Simulation summary

BiBrCdSe2 (C2/m, no. 12) by r2SCAN+rVV10 → atomic volume 27.2 A^3/atom; vs expt.: BiBrCdSe2 (Pnma): volume 27.14 Å³/atom (293 K, diffraction)
H4Si (C2/c, no. 15) by r2SCAN+D3 → atomic volume 12.4 A^3/atom
CuNdP2Zn (P3m1, no. 156) by DFT-PBE → atomic volume 18.9 A^3/atom
Li2SrSnS4 (I-42m) by DFT-r2SCAN → atomic volume 22.4 A^3/atom; vs expt.: volume 21.94 Å³/atom (296 K, diffraction)
SiU2 (Pnma, no. 62) by DFT-r2SCAN → atomic volume 21.0 A^3/atom
LN-type O3SnZn by r2SCANh → atomic volume 11.1 A^3/atom
CdInV2O6 (Pmn21) by DFT-r2SCAN → atomic volume 10.7 A^3/atom
CuC2O4·2H2O (C2/m, no. 12) by r2SCAN+rVV10 → atomic volume 10.0 A^3/atom
CaEuSi4 (I-4m2, no. 119) by DFT-r2SCAN → atomic volume 20.6 A^3/atom
Br2Cl3Cs2Pd (I4/mmm, no. 139) by DFT-HSE06 → atomic volume 36.6 A^3/atom
AsFeS (P2_1/c, no. 14) by DFT-r2SCAN → atomic volume 14.2 A^3/atom; vs expt.: volume 14.62 Å³/atom (diffraction)
F13K5Th2 (C2/m, no. 12) by DFT-r2SCAN → atomic volume 19.3 A^3/atom